* ordered CdGe0.5Si0.5P2 (No. 82), external pressure of 3 GPa: r2SCAN calculated band gap 1.61 eV
* ZnTiN2 (P3m1): LDA volume per atom 10.1 Å^3/atom
* SrHfNbVO8 (Cm): PBEsol ΔHf -2.92 eV per atom
* Ti2RuSi2 (No. 71): LDA density of states within about 0.2 eV of the Fermi energy 0.655 states/eV per atom
* ordered RbMg0.5Cd0.5As (No. 115): mBJ directional harmonic mean hole mass ⟨1/mh*⟩⁻¹ 0.635 m_0
* cubic perovskite strontium ferrate(IV) (No. 221), +1.5% [001] uniaxial strain: r2SCAN (remark: without LO-TO splitting) highest-frequency Γ mode without LO–TO splitting 540 cm-1 [lab value: unstrained SrFeO3 (cubic perovskite, Pm-3m): highest zone-centre phonon 559 cm⁻¹ (300 K, far-infrared ellipsometry)]
* CrB-type HfPt: r2SCAN ΔHf -1.22 eV per atom [lab value: formation enthalpy -226 kJ/mol (experimental value quoted from Gachon et al.)]
* EuAgTeF (P4/nmm): PBEsol (remark: without LO-TO splitting) highest-frequency Γ mode without LO–TO splitting 246 cm-1